Au7Zn in Fm-3m, Ga substituting for Zn, 1 in 4; MS-B86bl; density of states within about 0.4 eV of the Fermi level 0.319 states/eV per atom
HfTiCu3 in #129; HSE06 (remark: doubtful: it includes the strain energy of another functional's geometry); energy of formation -0.10 eV/atom
HfNb6MoN8 in #25; r²SCAN; lattice constant a 2.973 Å; lattice constant b 5.582 Å; lattice constant c 10.30 Å
alpha-AgGaO2 in #166, point defect Te_{Ga}, substituted fraction x = 1/13; r²SCAN (remark: doubtful); substitution energy 5.57 eV
HfPdSi in #62; r²SCAN; lattice constant a 6.572 Å; lattice constant b 3.862 Å; lattice constant c 7.558 Å; density 10.84 g/cm³; mean distance to the nearest neighbour 2.560 Å; shortest distance between two atoms 2.476 Å; vs expt.: a = 6.57, b = 3.874, c = 7.565 Å (diffraction, on the paper's own axes)
SnS2 in #141; HSE06; calculated widest gap near the Fermi level 2.014 eV; calculated gap between filled and empty levels 2.014 eV; vs expt.: SnS2 (berndtite, P-3m1): band gap 2.1 eV
Cr2B, (010) film, about 7 Å thick, with Mo for the outermost Cr; r²SCAN (remark: doubtful); density of states within about 0.2 eV of the Fermi level 0.708 states/eV per atom; spin polarisation near the Fermi level 24.33 %; largest spin moment on one atom 2.015 μB
Pb2CdTe3 in #71; PBEsol; volume 31.2 Å³/atom
Ti5C3P2 in #166, point defect Vac_{Ti}^{0} (site 3 of 3), 40-atom supercell, referenced to the pure elements; PBEsol; defect formation energy 6.14 eV
PdNiSn in #189, (10-10)-oriented surface, d_slab = 12.2 Å; MACE-MPA-0 (machine-learned potential); surface energy 1.26 J/m2
RbNa2AcI6 in #146, point defect Ba_{Ac}, substituted fraction x = 1/4; r²SCAN; calculated widest gap near the Fermi level 4.335 eV; calculated gap between filled and empty levels 0.000 eV
LaAuGa2 in #166, point defect Vac_{La}^{0}, 32-atom supercell, referenced to the pure elements; r²SCAN; defect formation energy 3.89 eV
HfAg3S4 in P-43m, neutral Ag-on-Hf antisite, 32-atom cell; PBEsol; density of states within about 0.4 eV of the Fermi level 0.665 states/eV per atom
full-Heusler HfNi2Sn in Fm-3m, (110) surface, 6.6 Å film; r²SCAN; mean distance to the nearest neighbour 2.628 Å; distance between the film's outermost nuclei 4.598 Å; shortest distance between two atoms 2.575 Å
CrZnSF5 in #1, point defect Cr_{Zn}^{0} (3-fold site), calculated in a cell of 32 atoms; HSE06; mean outward shift of the defect site's first shell of neighbours -0.142 Å; largest shift of a host atom 0.814 Å
Ta3Co6AsP5 in #157, middle pair; r²SCAN; lattice constant a 6.267 Å; lattice constant c 11.68 Å; shortest distance between the two As atoms 5.839 Å